Calculated properties

the RPA on formation and cohesion (on r2SCAN's orbitals) predicts that ZrTa2N in P4/nmm (remark: from hcp Zr) has a RPA energy of formation ΔE$_{f}$ of -0.89 eV/atom.

the RPA on formation and cohesion (on r2SCAN's orbitals) gives Nb$_{3}$GaC in Cmcm a RPA energy of formation ΔE$_{f}$ of -0.59 eV/atom and an E$_{coh}$ (RPA) of 6.73 eV/atom.

the RPA on formation and cohesion (on r2SCAN's orbitals) predicts that Hf$_{3}$Pd$_{2}$In$_{3}$ in P$\bar{6}$2m (remark: from fcc In) has a RPA energy of formation ΔE$_{f}$ of -0.47 eV/atom.

the RPA on formation and cohesion (on r2SCAN's orbitals) gives MoCoB in Pnma (remark: from ferromagnetic hcp Co) a RPA energy of formation ΔE$_{f}$ of -0.40 eV/atom.

the RPA on formation and cohesion (on r2SCAN's orbitals) predicts that full-Heusler ScNi$_{2}$In (remark: from fcc In) has a RPA energy of formation ΔE$_{f}$ of -0.46 eV/atom.

the RPA on formation and cohesion (on r2SCAN's orbitals) predicts that β-dimolybdenum nitride has a RPA energy of formation ΔE$_{f}$ of -0.27 eV/atom and an E$_{coh}$ (RPA) of 6.08 eV/atom. Measurements on it find a formation enthalpy of -81.9 kJ/mol (at 298 K, by combustion calorimetry).